{"compound": "Ce1 Cu2 Si2", "system": "(100) slab, ca. 8 Å thick, outermost cerium exchanged for yttrium", "method": "HSE12s", "work function [eV]": 4.29}
{"compound": "ordered SnS0.4Se1.6", "space_group": "C2/m", "system": "free-standing 2D crystal, 2-layer", "method": "HSE06+D3", "calculated band gap [eV]": 1.57, "experiment": "bulk SnS0.4Se1.6 (alloy, P-3m1): optical gap 1.41 eV (300 K, piezoreflectance)"}
{"compound": "Fe6BSi2", "space_group": "P-62m", "method": "PBEsol", "bulk modulus [GPa]": 222}
{"compound": "Cd4 Mg1 Se2 Te3", "space_group": "Cm", "system": "neutral Se-on-Te antisite (next to 3 Cd and 1 Mg), calculated in a cell of 30 atoms", "method": "DD-r2SCANH", "calculated widest gap near the Fermi level [eV]": 1.842, "calculated gap between filled and empty levels [eV]": 1.842}
{"compound": "LiPF6", "space_group": "Fm-3m", "system": "(001) surface, 14.6 Å film", "method": "r²SCAN", "ionization potential [eV]": 10.25}
{"compound": "Hf1 Pt6 Sc1", "space_group": "P4/mmm", "system": "neutral Sc vacancy defect, calculated in a cell of 32 atoms", "method": "PBEsol", "density of states within about 0.4 eV of the Fermi level [states/eV per atom]": 0.577}
{"compound": "Co2 Fe1 Mn1 Ni4", "space_group": "P-4m2", "method": "r2SCAN+rVV10", "density of states within about 0.4 eV of the Fermi level [states/eV per atom]": 0.689, "spin polarisation near the Fermi level [%]": -52.93, "largest spin moment on one atom [μB]": 3.519}
{"compound": "Au2 B6 Ni10 Sr1", "space_group": "P1", "system": "closely spaced impurity pair", "method": "r2SCAN-L", "density of states within about 0.4 eV of the Fermi level [states/eV per atom]": 0.449}
{"compound": "Sc2 Zn1", "space_group": "Pnma", "system": "(100) surface plane, thickness t = 9.2 Å", "method": "PBEsol", "surface energy [J/m2]": 1.60}
{"compound": "TiWRh3Co3", "space_group": "P-4m2", "system": "neutral W-on-Rh antisite (next to 4 Co, 4 Rh and 4 Ti), 32-atom cell", "method": "HSE06", "density of states within about 0.4 eV of the Fermi level [states/eV per atom]": 0.399}
{"compound": "Mo3 S9 Se1 W2", "system": "free-standing 2D crystal", "method": "HSE06", "remark": "doubtful", "electron affinity [eV]": 3.88}
{"compound": "CaInB2O6", "space_group": "R-3", "system": "Zn substituting for In, 1 in 4", "method": "PBEsol", "density of states within about 0.4 eV of the Fermi level [states/eV per atom]": 0.517}
{"compound": "Cu1 La4 Mg1", "space_group": "P4/mmm", "system": "(110) surface plane, thickness t = 10.4 Å", "method": "r²SCAN", "mean distance to the nearest neighbour [Å]": 3.182, "distance between the film's outermost nuclei [Å]": 8.174, "shortest distance between two atoms [Å]": 2.963}
{"compound": "Hg1 La4 Pt6 Sn8 Zn1", "space_group": "I-42m", "method": "PBEsol", "density of states within about 0.4 eV of the Fermi level [states/eV per atom]": 0.402}
{"compound": "Hf5 S2 Se6 Te2", "space_group": "P3m1", "system": "As substituting for Te (site 1 of 2), 1-in-6 replacement", "method": "r²SCAN", "remark": "doubtful: it includes the strain energy of another functional's geometry", "substitution energy [eV]": 1.06}
{"compound": "Ga1 Ge1 O3", "space_group": "P-31m", "method": "PBEsol", "mean electronic relative permittivity": 4.044, "long-wavelength refractive index (mean over directions)": 2.011}
{"compound": "ordered ZnS0.625Se0.375", "space_group": "R3m", "method": "HSE06", "calculated widest gap near the Fermi level [eV]": 2.554, "calculated gap between filled and empty levels [eV]": 2.554}
{"compound": "Ce1 Ni2 Si2", "space_group": "I4/mmm", "system": "(100) surface plane, thickness t = 6.0 Å", "method": "PBEsol+SOC", "magnetic moment [μB/atom]": 0.08}
{"compound": "Mg2SbPO6", "space_group": "Cmcm", "method": "HSE06", "formation energy [eV/atom]": -2.44}
{"compound": "C2 Hf3 N2 Zr1", "space_group": "P4mm", "system": "neutral Hf vacancy defect (site 1 of 3), supercell size: 32 atoms, reference: pure elements", "method": "PBEsol", "remark": "doubtful", "formation energy [eV]": 7.55}
{"compound": "B1 C3 Sc3", "space_group": "P4/mmm", "method": "PBEsol", "calculated band gap [eV]": 0.00}
{"compound": "Mg5 S1 Se3 Te1", "space_group": "Cm", "method": "TASK", "hole mass (harmonic mean over directions) [m_e]": 0.707}
{"compound": "cubic Laves phase TiCo2", "system": "Pb substituting for Ti, 1-in-8 replacement", "method": "PBEsol", "density of states within about 0.4 eV of the Fermi level [states/eV per atom]": 1.407}
{"compound": "Mn2 O8 V3", "space_group": "C2/m", "system": "Bi substituting for Mn, 1-in-4 replacement", "method": "HSE06", "density of states within about 0.4 eV of the Fermi level [states/eV per atom]": 0.001, "net spin moment of the cell [μB]": 22, "largest spin moment on one atom [μB]": 4.388}
{"compound": "C1 Si3 Sn1", "space_group": "R3m", "system": "neutral Si vacancy defect (site 6 of 6), supercell size: 40 atoms, reference: pure elements", "method": "PET-OMAD-S (machine-learned potential)", "formation energy [eV]": -0.77}
{"compound": "VNb2TaO8", "space_group": "Imm2", "system": "(010) surface, 6.8 Å film", "method": "HSE06", "remark": "not the ground state", "magnetic moment [μB/atom]": 0.17}
{"compound": "S7 Se1 Sn3 Ta1", "space_group": "P3m1", "method": "optB88-vdW", "density of states within about 0.4 eV of the Fermi level [states/eV per atom]": 0.202}
{"compound": "Ca1 Fe3 O4", "space_group": "Pm-3m", "method": "r²SCAN", "remark": "doubtful: the run may have ended in a false, metastable or unconverged electronic or spin state", "formation energy [eV/atom]": -1.61}
{"compound": "Fe1 La2 O6 Sn1", "space_group": "R-3", "system": "(11-20) surface plane, thickness t = 5.8 Å", "method": "r²SCAN", "remark": "not the ground state", "surface energy [J/m2]": 0.96}
{"compound": "MgTe", "space_group": "R-3m", "system": "Cd substituting for Mg, 1 in 14", "method": "r2SCAN-L", "remark": "doubtful: it includes the strain energy of another functional's geometry", "substitution energy [eV]": 1.00}
{"compound": "Ag3AsS4 (silver thioarsenate)", "space_group": "I-42m", "system": "Se substituting for S, 1-in-32 replacement", "method": "HSE06", "lattice constant a [Å]": 5.770, "lattice constant c [Å]": 11.15, "mean distance from the doped site to its 4 nearest neighbours [Å]": 2.585, "change in volume per atom [%]": 0.322}
{"compound": "ordered Hf0.5Zr0.5O2", "space_group": "I41/a", "method": "PBEsol", "shear modulus (Hill average) [GPa]": 76.17, "Young's modulus (Hill average) [GPa]": 202.6, "energy of mixing from HfO2 and ZrO2 in the P42/nmc structure [meV/atom]": 0.769, "Poisson's ratio (Hill average)": 0.330}